## α-strontium pyrovanadate [P-1, #2]
DFT-HSE06 results
theoretical band gap E<sub>g</sub>: 5.06 eV
expt.: band gap = 2.97 eV (powder, UV-visible absorption edge)